{"compound": "Ta2Pd", "space_group": "I4/mcm, tetragonal", "method": "MS-PBEl", "density of states within about 0.2 eV of the Fermi level [states/eV per atom]": 0.907, "energy relative to the P4/nmm structure [meV/atom]": 140.7}
{"compound": "BaO2", "space_group": "Immm", "experimental value": "BaO2 (I4/mmm): volume = 16.33 Å³/atom (diffraction)", "method": "MACE-MPA-0 (machine-learned potential)", "volume [Å³/atom]": 18.7}
{"compound": "Cs6AgAuO2", "space_group": "P-6m2, hexagonal", "method": "PBEsol", "remark": "without LO-TO splitting", "highest zone-center phonon [cm-1]": 317}
{"compound": "ZrNiCuAl", "space_group": "F-43m, cubic", "system": "biaxially strained by +1.5% in the (001) plane", "method": "MACE-MPA-0 (machine-learned potential)", "energy relative to the unstrained cell [meV/atom]": 3.286, "mean in-plane stress, positive in tension [GPa]": 2.400}
{"compound": "CuNiGe3O8", "space_group": "Cm", "method": "PBEsol", "magnetic moment [μB/atom]": 0.23}
{"compound": "Cd2SnSiBi4", "space_group": "I-4, tetragonal", "method": "vdW-DF-C09", "formation energy [eV/atom]": 0.25}
{"compound": "Ga2AlP3", "space_group": "C222_1, orthorhombic", "method": "PET-OMat-S (machine-learned potential)", "mean lattice thermal conductivity at 300 K [W/(m K)]": 37.55, "mean lattice thermal conductivity at 300 K with a single isotope of each element [W/(m K)]": 38.25}
{"compound": "CsClF6", "space_group": "R-3m, rhombohedral", "method": "LDA", "bulk modulus [GPa]": 22}
{"compound": "Cs2HSeI", "space_group": "P2_1/m, monoclinic", "method": "PBEsol", "shear modulus (Hill average) [GPa]": 3.89, "Young's modulus (Hill average) [GPa]": 10.24, "Poisson's ratio (Hill average)": 0.315, "longitudinal speed of sound in a polycrystal [km/s]": 1.955, "transverse speed of sound in a polycrystal [km/s]": 1.015}
{"compound": "SrSnHgO2Br2", "space_group": "Cm, monoclinic", "method": "PBEsol+D3(BJ)", "electron effective mass [m_e]": 0.75}
{"compound": "Na2PbOTe", "space_group": "P4/mmm, tetragonal", "method": "SevenNet-0 (machine-learned potential)", "bulk modulus [GPa]": 48}
{"compound": "CaY2Cu", "space_group": "P4/mmm", "method": "LDA", "density of states within about 0.2 eV of the Fermi level [states/eV per atom]": 1.339, "mean Fermi velocity [10⁵ m/s]": 2.152}
{"compound": "Cs3InCl6", "space_group": "R-3, rhombohedral", "method": "PET-OMAD-S (machine-learned potential)", "elastic constant C11 [GPa]": 23.95, "elastic constant C12 [GPa]": 14.82, "elastic constant C13 [GPa]": 9.01, "elastic constant C33 [GPa]": 14.53, "elastic constant C44 [GPa]": 3.09, "highest zone-centre vibration of the computed cell [cm⁻¹]": 264.8}
{"compound": "LaAgInGa2", "space_group": "Imm2, orthorhombic", "method": "PBEsol", "calculated band gap [eV]": 0.00}
{"compound": "InAg2Sb", "space_group": "R-3m", "method": "PBEsol", "formation energy [eV/atom]": 0.10}
{"compound": "CdTi2Mo", "space_group": "P4/mmm, tetragonal", "system": "fixed MgTi2Mo cell", "method": "r²SCAN", "resistivity at 300 K [μΩ cm]": 53.6}